Simulation summary

When a neutral yttrium-site vacancy in trigonal YScInN₃ [P3m1] (supercell size: 24 atoms) is calculated with DFT (PBEsol), the average outward displacement of the defect's nearest neighbors is 0.136 Å and the greatest distance moved by any host atom is 0.163 Å. When AgAuO [Cmme] is calculated with HSE03, the calculated widest gap in the density of states around EF is 1.366 eV and the calculated gap between the highest occupied and lowest unoccupied levels is 1.366 eV. We ran DFT (PBE) on orthorhombic TiSiO₄ [Cmmm] and found that its volume is 9.4 Å³ per atom. We ran DFT (PBE) on kesterite Cu₂ZnSnSe₄ and found that its calculated widest gap in the density of states around EF is 0.302 eV. In experiments on it, the band gap is 0.95 eV (tetragonal (kesterite or stannite), 300 K, spectroscopic ellipsometry). When Cl substituting for Te (site 3 of 3) in Bi2TeSe [P3m1] (1 in 9) is calculated with PBEsol+D3(BJ) (remark: doubtful), the cell spin magnetic moment is 0.091 μB and the largest single-site spin moment (m_max) is 0.009 μB. When orthorhombic CrZrO₃ [Pnma] is calculated with hybrid DFT (HSE06) (remark: not the ground state), the calculated widest gap in the density of states around EF is 2.126 eV, the calculated gap between the highest occupied and lowest unoccupied levels is 2.126 eV and the largest single-site spin moment (m_max) is 3.716 μB. We ran DFT (PBE) on a slab cut parallel to the (111) plane of Ni₃Fe (thickness ≈ 8 Å) and found that its work function φ is 5.05 eV. We ran DFT-LDA on a fluorine-for-oxygen substitution (next to 2 Hf) in orthorhombic PbSrHfTiO₆ [Pmm2] (8.33% F-doped) and found that its calculated widest gap in the density of states around EF is 2.843 eV and its calculated gap between the highest occupied and lowest unoccupied levels is 0.000 eV. We ran r2SCAN+rVV10 on cubic Nb₆PtAu [Pm3̄] and found that its mean density of states in a window of roughly ±0.4 eV centred on EF is 1.038 states/eV per atom, its Voigt–Reuss–Hill shear modulus is 85.06 GPa, its Hill Young's modulus EH is 225.1 GPa, its energy of mixing ΔE_mix (reference states: Nb₃Au and Nb₃Pt, both in space group Pm3̄n) is -3.015 meV atom⁻¹, its Poisson's ratio (Voigt–Reuss–Hill average) is 0.323 and its speed of sound (longitudinal, polycrystalline) is 5.395 km s⁻¹. We ran PW91 on cubic C [Fd3̄m] and found that its calculated widest gap in the density of states around EF is 4.217 eV and its calculated gap between the highest occupied and lowest unoccupied levels is 4.217 eV. Experimentally, it has a band gap of 5.3 eV (diamond, 298 K). When pyrite-type RuTe₂ is calculated with DFT (PBEsol), the a is 6.376 Å, the ρ is 9.128 g/cm^3, the average nearest-neighbor distance is 2.638 Å and the avg. distance from Te to its 4 NNs is 2.686 Å. Experiment gives RuTe2 (Pa-3) a = 6.36 Å (C2 (pyrite type)) and a density of 9.066 g/cm³ (pyrite). We ran DFT (PBEsol) on the (100) surface of In4AlP4Sb [I-4] (4.7 Å film) and found that its surface energy γ is 0.95 J/m2.